{"compound": "alpha-GeSe", "method": "r²SCAN+rVV10", "calculated smallest direct gap [eV]": 1.015, "experiment": "smallest direct gap 1.21 eV (orthorhombic layered, 300 K, photoreflectance)"}
{"compound": "NaCl-type CdS", "method": "PBE0@PBE", "calculated smallest direct gap [eV]": 3.523, "experiment": "CdS (wurtzite, P63mc): band gap 2.41 eV (direct)"}
{"compound": "soda niter (NNaO3)", "system": "-2% biaxial strain parallel to (0001)", "method": "HSE03", "calculated smallest direct gap [eV]": 5.006}
{"compound": "AlAs5Ga4", "space_group": "Imm2, #44", "system": "uniaxially strained by +2.25% along [010], zero transverse strain", "method": "PBE0@PBE", "calculated smallest direct gap [eV]": 1.840, "experiment": "Al0.2Ga0.8As (alloy, F-43m): band gap 1.7 eV (film, host layers of quantum well solar cell)"}
{"compound": "InN3ScY", "space_group": "I4mm, #107", "method": "DFT-LDA", "calculated smallest direct gap [eV]": 0.597}
{"compound": "NbO4Sc", "space_group": "P-4m2, #115", "method": "HSEsol", "calculated smallest direct gap [eV]": 3.497, "experiment": "NbO4Sc (monoclinic wolframite-type, P2/c): band gap 4.8 eV (powder, UV-vis diffuse reflectance)"}
{"compound": "Ba3P4", "space_group": "Fdd2", "method": "DFT (PBE)", "calculated smallest direct gap [eV]": 0.495}
{"compound": "Bi2STe2", "space_group": "R-3m, #166", "method": "DFT (r2SCAN)", "calculated smallest direct gap [eV]": 0.325, "experiment": "band gap 0.22 eV (polycrystal, from the Seebeck coefficient against temperature)"}